Computed values

| Compound | Space group | Case | Method | Remark | Result | expt. |
|---|---|---|---|---|---|---|
| zircon-type scandium vanadate | - | Se(V) center, site fraction 1/6 | MVS | - | calculated widest DOS gap near the Fermi level EF 2.804 eV; calculated HOMO-LUMO energy gap ΔEHL 0.000 eV | undoped ScVO4 (I41/amd): optical gap 3.49 eV (77 K, lowest band of the luminescence excitation spectrum) |
| Al6In2AsSb7 | P3m1 | S(Sb) center (site 6 of 7), site fraction 1/28 | hybrid DFT (HSE06) | doubtful | calculated widest DOS gap near the Fermi level EF 0.490 eV; net spin magnetisation per cell 0.000 μB; max. atomic spin moment ms 0.000 μB | - |
| InBN2 | I-42d | P(N) center, site fraction 1/16 | LMBJ | - | calculated widest DOS gap near the Fermi level EF 2.109 eV; calculated HOMO-LUMO energy gap ΔEHL 2.109 eV | - |
| PZT 50/50 | P4mm | - | PBE0 | - | calculated widest DOS gap near the Fermi level EF 3.739 eV; calculated HOMO-LUMO energy gap ΔEHL 3.739 eV | - |
| ZnNiLa2O6 | C2/m | neutral Va(Zn) center, simulation box of 40 atoms | DFT (PBEsol) | - | calculated widest DOS gap near the Fermi level EF 0.836 eV; calculated HOMO-LUMO energy gap ΔEHL 0.000 eV | - |
| chalcopyrite zinc silicon phosphide | I-42d | Rh(Si) center, site fraction 1/8 | hybrid DFT (HSE06) | - | calculated widest DOS gap near the Fermi level EF 0.511 eV; calculated HOMO-LUMO energy gap ΔEHL 0.000 eV; net spin magnetisation per cell 1 μB; max. atomic spin moment ms 0.416 μB | undoped ZnSiP2 (chalcopyrite, I-42d): band gap 2.07 eV (pseudodirect) |
| GaSF | - | ultrathin sheet | DFT (r2SCAN) | - | calculated widest DOS gap near the Fermi level EF 4.087 eV; calculated HOMO-LUMO energy gap ΔEHL 4.087 eV | - |
| half-Heusler BiNiSc | F-43m | Te(Bi) center, site fraction 1/8 | hybrid DFT (HSE06) | - | calculated widest DOS gap near the Fermi level EF 0.251 eV; calculated HOMO-LUMO energy gap ΔEHL 0.000 eV | - |
| HfGe3Si2N8 | R3m | neutral Va(Ge) center, simulation box of 28 atoms | BEEF-vdW | - | calculated widest DOS gap near the Fermi level EF 1.516 eV; calculated HOMO-LUMO energy gap ΔEHL 1.516 eV | - |
| AlBN2 | C222 | Si(B) center, biaxial ε∥ = +3% in (110) ({100} in cubic indices), 25% Si | DFT (r2SCAN) | - | calculated widest DOS gap near the Fermi level EF 3.219 eV; calculated HOMO-LUMO energy gap ΔEHL 0.000 eV | - |
| CuAu-ordered copper indium sulfide | - | Fe(Cu) center, site fraction 1/8 | hybrid DFT (HSE06) | - | calculated widest DOS gap near the Fermi level EF 0.669 eV; calculated HOMO-LUMO energy gap ΔEHL 0.199 eV; net spin magnetisation per cell 3 μB; max. atomic spin moment ms 2.829 μB | undoped CuInS2 (chalcopyrite, I-42d): band gap 1.5 eV (298 K) |
| calcium chloride | P42/mnm | In(Ca) center, site fraction 1/8 | hybrid DFT (HSE06) | doubtful: a hybrid seldom loses a moment, so this one has probably kept a false state from its start | calculated widest DOS gap near the Fermi level EF 3.368 eV; calculated HOMO-LUMO energy gap ΔEHL 0.000 eV; net spin magnetisation per cell 0.000 μB; max. atomic spin moment ms 0.000 μB | undoped CaCl2 (Pnnm): band gap 10.5 eV (single crystal, XPS and quantum yield) |
| PNF2 | Cmc21 | Sn(P) center, site fraction 1/8 | HSE06+D3(BJ) | - | calculated widest DOS gap near the Fermi level EF 3.668 eV; calculated HOMO-LUMO energy gap ΔEHL 1.591 eV; net spin magnetisation per cell 1 μB; max. atomic spin moment ms 0.581 μB | - |
| HgAg2GeSSe3 | Cm | Sn(Ge) center, site fraction 1/4 | r²SCANh | - | calculated widest DOS gap near the Fermi level EF 0.673 eV; calculated HOMO-LUMO energy gap ΔEHL 0.673 eV | - |
| Sn2ZnCd3O8 | Imm2 | Al(Sn) center, site fraction 1/4 | r²SCAN+D3(BJ) | - | calculated widest DOS gap near the Fermi level EF 1.096 eV; calculated HOMO-LUMO energy gap ΔEHL 0.000 eV | - |
| RhLi3H4 | Cmcm | - | DFT (PBEsol) | - | calculated widest DOS gap near the Fermi level EF 0.360 eV; calculated HOMO-LUMO energy gap ΔEHL 0.360 eV | - |